{"formula": "Pb3SnRu2O9", "sg": "P4/mmm", "case": "+3% biaxial strain in the (001) plane", "xc": "DFT (PBEsol)", "unit-cell parameter a [Å]": 4.102, "cell parameter along the c axis [Å]": 11.75, "mass density [g cm⁻³]": 9.128, "average nearest-neighbor distance [Å]": 2.154, "shortest bond length from O to its first coordination sphere [Å]": 1.899, "longest O–X distance (X = first-shell neighbor) [Å]": 2.051}
{"formula": "Pt2Ni2Ga3Al3", "sg": "Pm", "case": "+3% biaxial strain in the (001) plane", "xc": "DFT (PBE)", "unit-cell parameter a [Å]": 5.253, "lattice constant b [Å]": 4.290, "cell parameter along the c axis [Å]": 7.055, "mass density [g cm⁻³]": 8.331, "average nearest-neighbor distance [Å]": 2.499, "shortest bond length from Ni to its first coordination sphere [Å]": 2.417}
{"formula": "WC-type tungsten mononitride", "case": "+0.75% axial strain in the [11-20] direction", "xc": "DFT (PBE)", "unit-cell parameter a [Å]": 2.871, "cell parameter along the c axis [Å]": 2.895, "mass density [g cm⁻³]": 15.83, "average nearest-neighbor distance [Å]": 2.199, "shortest bond length from W to its first coordination sphere [Å]": 2.199, "longest W–X distance (X = first-shell neighbor) [Å]": 2.205, "expt.": "WN (hexagonal, WC type (Bh), P-6m2): a = 2.893, c = 2.826 Å (possibly oxygen-containing); unstrained WN (hexagonal, P-6m2): density 15940 kg/m³"}
{"formula": "Zr2Ag", "sg": "Fmmm", "xc": "DFT (PBE)", "unit-cell parameter a [Å]": 4.607, "lattice constant b [Å]": 4.614, "cell parameter along the c axis [Å]": 12.13, "mass density [g cm⁻³]": 7.477, "average nearest-neighbor distance [Å]": 3.039}
{"formula": "In3Ag2Au3Pd4", "sg": "P-3m1", "case": "at a pressure of 6 GPa", "xc": "r2SCAN meta-GGA", "unit-cell parameter a [Å]": 4.539, "cell parameter along the c axis [Å]": 11.18, "mass density [g cm⁻³]": 13.13, "average nearest-neighbor distance [Å]": 2.741, "shortest bond length from Au to its first coordination sphere [Å]": 2.743, "longest Au–X distance (X = first-shell neighbor) [Å]": 3.223}
{"formula": "Cu3Co3NbTa", "sg": "P-6m2", "case": "(11-20) in-plane biaxial strain of +2.4%", "xc": "r2SCAN meta-GGA", "unit-cell parameter a [Å]": 5.276, "cell parameter along the c axis [Å]": 4.303, "mass density [g cm⁻³]": 10.51, "average nearest-neighbor distance [Å]": 2.502, "shortest bond length from Co to its first coordination sphere [Å]": 2.468, "longest Co–X distance (X = first-shell neighbor) [Å]": 2.738}
{"formula": "Ni5Ba2Ge4", "sg": "C2/m", "xc": "r2SCAN meta-GGA", "unit-cell parameter a [Å]": 12.47, "lattice constant b [Å]": 4.030, "cell parameter along the c axis [Å]": 9.538, "mass density [g cm⁻³]": 6.774, "average nearest-neighbor distance [Å]": 2.500, "conventional-cell β [degrees]": 118.6, "expt.": "a = 12.523, b = 4.056, c = 9.503 Å (on the paper's own axes)"}
{"formula": "Al2Ga2N3P", "sg": "Pmm2", "xc": "DFT-LDA", "unit-cell parameter a [Å]": 3.307, "lattice constant b [Å]": 3.309, "cell parameter along the c axis [Å]": 9.192, "mass density [g cm⁻³]": 4.399, "average nearest-neighbor distance [Å]": 1.971}
{"formula": "gallium arsenide", "case": "+2% axial strain in the [111] direction", "xc": "DFT (PBEsol)", "unit-cell parameter a [Å]": 5.686, "mass density [g cm⁻³]": 5.229, "average nearest-neighbor distance [Å]": 2.456, "shortest bond length from Ga to its first coordination sphere [Å]": 2.456, "longest Ga–X distance (X = first-shell neighbor) [Å]": 2.480, "avg. transverse strain εT [%]": -0.347, "expt.": "unstrained GaAs (cubic zinc blende, F-43m): a = 5.653 Å (XRD peak at bulk reference position); unstrained GaAs (zincblende, F-43m): density 5.316 g/cm³ (300 K)"}
{"formula": "ordered Ga1.5Al0.5BP3", "sg": "Cm", "xc": "DFT (PBE)", "unit-cell parameter a [Å]": 6.342, "lattice constant b [Å]": 11.00, "cell parameter along the c axis [Å]": 6.374, "mass density [g cm⁻³]": 3.510, "average nearest-neighbor distance [Å]": 2.143, "conventional-cell β [degrees]": 109.3}
{"formula": "HgCd5S6", "sg": "Cm", "case": "(001) in-plane biaxial strain of +1.5%", "xc": "DFT (PBEsol)", "unit-cell parameter a [Å]": 21.77, "lattice constant b [Å]": 4.197, "cell parameter along the c axis [Å]": 7.076, "mass density [g cm⁻³]": 5.218, "average nearest-neighbor distance [Å]": 2.537, "shortest bond length from Cd to its first coordination sphere [Å]": 2.533}
{"formula": "Mn2ReCSn", "sg": "P4/mmm", "case": "(001) in-plane biaxial strain of +1%", "xc": "DFT (PBEsol)", "unit-cell parameter a [Å]": 3.939, "cell parameter along the c axis [Å]": 4.064, "mass density [g cm⁻³]": 11.24, "average nearest-neighbor distance [Å]": 2.145, "shortest bond length from Mn to its first coordination sphere [Å]": 1.969, "longest Mn–X distance (X = first-shell neighbor) [Å]": 1.969}
{"formula": "Sn2LaKO6", "sg": "P4/mmm", "xc": "DFT (PBE)", "unit-cell parameter a [Å]": 4.095, "cell parameter along the c axis [Å]": 8.260, "mass density [g cm⁻³]": 6.132, "average nearest-neighbor distance [Å]": 2.209, "shortest bond length from O to its first coordination sphere [Å]": 2.033, "longest O–X distance (X = first-shell neighbor) [Å]": 2.097}
{"formula": "PtSnS4", "sg": "P2/m", "case": "(100) in-plane biaxial strain of +0.5%", "xc": "PBE+D3(BJ)", "unit-cell parameter a [Å]": 5.258, "lattice constant b [Å]": 3.650, "cell parameter along the c axis [Å]": 6.288, "mass density [g cm⁻³]": 6.082, "average nearest-neighbor distance [Å]": 2.433, "shortest bond length from Pt to its first coordination sphere [Å]": 2.408}
{"formula": "MgGe2O5", "sg": "Cmcm", "case": "at 5 GPa", "xc": "DFT (PBEsol)", "unit-cell parameter a [Å]": 3.601, "lattice constant b [Å]": 9.623, "cell parameter along the c axis [Å]": 9.621, "mass density [g cm⁻³]": 4.971, "average nearest-neighbor distance [Å]": 1.853, "mean Ge-site bond distance (CN = 6) [Å]": 1.912}
{"formula": "ordered W0.75Mo0.25S0.5Se1.5", "sg": "Pm", "case": "+1.5% axial strain in the [010] direction", "xc": "PBE+D3(BJ)", "unit-cell parameter a [Å]": 5.602, "lattice constant b [Å]": 3.293, "cell parameter along the c axis [Å]": 12.60, "mass density [g cm⁻³]": 8.471, "average nearest-neighbor distance [Å]": 2.468, "shortest bond length from Mo to its first coordination sphere [Å]": 2.405}